Calculated properties

BaSnS3 in Pnma by the study of doping limits (r²SCAN+rVV10, against HSE06's band edges) → p-type doping limit above the valence-band top 0.22 eV, n-type doping limit below the conduction-band bottom -0.49 eV, higher doping limit 0.22 eV
Cd2ZnBeTe4 in I-4 by DFT-HSE06 → theoretical band gap 2.2 eV
Be3TaN3 in P-6m2 by r²SCANh → net moment 0.0 μB per atom
LaYO2 in P4mm by DFT-r2SCAN → shear modulus 26 GPa, Young's modulus 67 GPa
Sr8NiFe6RhO24 in P4/mmm by DFT-r2SCAN → bulk modulus 163 GPa
Cs4KBiTaO3 in Pca21, no spin by r²SCAN+rVV10 → density 4.33 g/cm³, cohesive energy 3.95 eV/atom, states at Fermi level 0.116 per eV per atom
Ga2Ge2O7 in P2/m by DFT-HSE06 → theoretical least direct gap 3.86 eV
La3O3(O2)2 in C2/m by DFT-r2SCAN → energy of formation -2.8 eV per atom
NbMnCo3Si(12-32) slab in R3m by DFT-r2SCAN → surface energy 2.6 J/m²
Rb4Sn2Te7 in C2/c by r²SCAN+rVV10 → density 4.46 g/cm³, energy above competing phases 26 meV/atom, cohesive energy 2.90 eV/atom
Ba2Ac2GeSe2S(100) slab in Pmma by r²SCAN+rVV10 → work function 2.8 eV
Mn5O8(100) slab in C2/m, slab: large by learned potential, on a structure that it relaxed and DFT didn't → adsorption energy of H by a learned potential, on a structure that it relaxed and DFT didn't -0.96 eV
VP2O7 in Fdd2 by DFT-HSE06 → theoretical band gap 4.2 eV
Tl4Ru4O13 in F-43m by DFT-r2SCAN → theoretical band gap 0.0 eV
Zr3Pb2N2 in P-3m1 by DFT-r2SCAN → volume 19 Å³ per atom
NiAl6TiO12 in R3 by DFT-HSE06 → theoretical band gap 4.3 eV
RuTeSe in Pbca by DFT-r2SCAN → electronic permittivity by r2SCAN 17.31
iron monoboride in P-6m2 by DFT-r2SCAN → volume 8 Å³ per atom [experimental value: FeB (Pnma): volume = 8.23 Å³/atom (300 K, diffraction)]
CsSc3Te5 in C2/m by DFT-r2SCAN → shear modulus 18 GPa, Young's modulus 44 GPa
orthorhombic barium disilicate by DFT-r2SCAN → energy of formation -3.2 eV per atom [experimental value: formation enthalpy = -2553.1 kJ/mol, or -3.3076 eV/atom (298 K)]
Eu3Al2Si3O12 in Ia-3d by DFT-r2SCAN → bulk modulus 165 GPa
Ba4Be3SiO6N2 in Pmna by DFT-HSE06 → theoretical least direct gap 4.26 eV
Ba2Sr2Ca2H7Cl4F in Pmm2 by DFT-r2SCAN → energy above competing phases 38 meV/atom
chalcopyrite CuBSe2 in I-42d by HSE06+D3 → energy of formation -0.2 eV per atom